* ZrSn₂S₃Se₃, sheet, lattice parameters set to TiSn₂S₃Se₃ values: PBEsol (remark: doubtful: the gap is so narrow that the bands may be inverted) mh* (harmonic average over directions) 0.187 m0
* MgPbBi₂ (P4/mmm), +1.2% biaxial strain parallel to (001): PET-OMAD-S (machine-learned potential) energy relative to the unstrained structure 1.024 meV per atom, average in-plane normal stress (+ tensile, − compressive) 0.488 GPa
* LiPbH₃ (Pm3̄m), lattice parameters set to LiBaH₃ values: LAK K0 23 GPa
* SiHfCN (P4/mmm): MACE-MPA-0 (machine-learned potential) K0 225 GPa
* cubic Mg₂Sn: r2SCAN longitudinal sound speed in the polycrystalline material 5.108 km s⁻¹, polycrystalline transverse sound velocity 3.139 km s⁻¹, Debye temperature (elastic) 348.9 K; vs measured: Debye temperature 340 K (from elastic constants, from measured elastic constants)
* TiMoAl6 (P4/mmm), +2% uniaxial strain along [001]: PBE lattice parameter a 3.802 Å, lattice parameter c 8.654 Å, mass density 4.058 g/cm³, average nearest-neighbor distance ⟨dNN⟩ 2.688 Å, distance from aluminum to the closest atom in its first coordination shell 2.688 Å, maximum distance from Al to its first-shell neighbors 2.889 Å
* TaNbTe8 (P422): PBE elastic tensor component C44 11.94 GPa
* BaNb₂Bi₂O₁₁ (R3̄m): rSCAN computed smallest direct gap 1.109 eV
* α-quartz SiO2 (P3221), +0.5% biaxial strain in the (0001) plane: WC computed E_gap 5.90 eV; vs measured: unstrained SiO2 (quartz, P3121): band gap 9.0 eV (approximate)
* ordered AlP₀.₅As₀.₅ (R3m), +1.2% biaxial strain parallel to (0001): HSE06@PBE computed smallest direct gap 2.834 eV
* TiSiO4 (Cmmm), +4.5% uniaxial strain along [001], other dimensions held: revPBE energy relative to the unstrained structure 28.36 meV per atom, uniaxial stress σ (positive in tension) 20.49 GPa
* CuSe (F4̄3m): PET-MAD-S 1.6 (machine-learned potential) (remark: without LO-TO splitting) ω_max(Γ) 221 cm-1; vs measured: CuSe (hexagonal CuSe, P63/mmc): highest zone-centre phonon 262 cm⁻¹ (powder, micro-Raman spectroscopy)
* TiCo₆Pb₃Si₃ (P3m1), lattice parameters set to TiCo₆Ge₃Si₃ values: AM05 DOS near EF (about ±0.4 eV) 0.754 states/eV per atom
* B1 AgBr, at 3 GPa: r2SCAN average volume per atom 22.8 Å³ per atom; vs measured: AgBr (Fm-3m) at ambient pressure: volume 24.04 Å³/atom (diffraction)
* LiGaS₂ (Amm2): PET-MAD-S 1.6 (machine-learned potential) average volume per atom 19.1 Å³ per atom; vs measured: LiGaS2 (Pna21): volume 20.01 Å³/atom (diffraction)
* ordered GaSe₀.₅S₀.₅ (P3m1): PBE+D3(BJ) heat of formation -0.63 eV/atom
* V₂As₂P (C2/m): PBE highest spin moment of any atom 0.000 μ_B
* Ba₄AlFeNb₂O₁₂ (Amm2), [010] axis strained uniaxially by +3%: PBE average volume per atom 13.7 Å³ per atom
* TlGeI3 (Pm-3m): GW (G0W0 from PBE) computed smallest direct gap 0.728 eV
* Al₂Te₃ (P6₁), at 2 GPa: PBE computed E_gap 1.00 eV; vs measured: Al2Te3 (phase not stated) at ambient pressure: band gap 2.5 eV
* In₃P₂As (P3m1): r2SCAN K0 65 GPa
* Li8O3S (P-42m): PBE (remark: doubtful: it includes the strain energy of another functional's geometry) heat of formation -1.46 eV/atom
* Ni₈CN (Fm3̄m): MACE-MPA-0 (machine-learned potential) longitudinal sound speed in the polycrystalline material 6.298 km s⁻¹, polycrystalline transverse sound velocity 3.189 km s⁻¹, Debye temperature (elastic) 491.1 K
* TaZr5C4Si2 (P-3m1), on the lattice of TaTi5C4Si2: LDA DOS near EF (about ±0.4 eV) 0.258 states/eV per atom
* Sr₂TiSnO₆ (P4mm): LDA lattice parameter a 5.554 Å, lattice parameter c 3.971 Å, mass density 5.935 g/cm³, average nearest-neighbor distance ⟨dNN⟩ 2.077 Å, distance from tin to the closest atom in its first coordination shell 1.978 Å, maximum distance from Sn to its first-shell neighbors 2.011 Å
* InGaAlN₃ (Cmc2₁), +1.5% biaxial strain parallel to (010): HSE06@PBE computed smallest direct gap 2.498 eV
* CoNiSi₄ (P4/mmm): r2SCAN DOS near EF (about ±0.2 eV) 0.180 states/eV per atom
* Cd₃Be₃SSe₅ (P3m1): SevenNet-l3i5+D3(BJ) (machine-learned potential) heat of formation -0.59 eV/atom
* VZn₃ (Pm3̄m): PBE DOS near EF (about ±0.2 eV) 0.504 states/eV per atom, Fermi velocity averaged over the Fermi surface 3.584 10⁵ m/s
* ordered Mg₀.₅Zn₀.₅O (I4̄2d): rigid-ion Morse (force field) average volume per atom 11.9 Å³ per atom
* LaRu₃Pb₂ (P6/mmm), at 3 GPa: vdW-DF2 DOS near EF (about ±0.2 eV) 1.117 states/eV per atom, spin polarization around the Fermi energy -4.15 %, highest spin moment of any atom 0.057 μ_B
* In2Al2N3P (Pmm2), +0.75% biaxial strain in the (001) plane: r2SCAN maximum distance from N to its first-shell neighbors 2.195 Å, strain component in the direction normal to (001) -1.023 %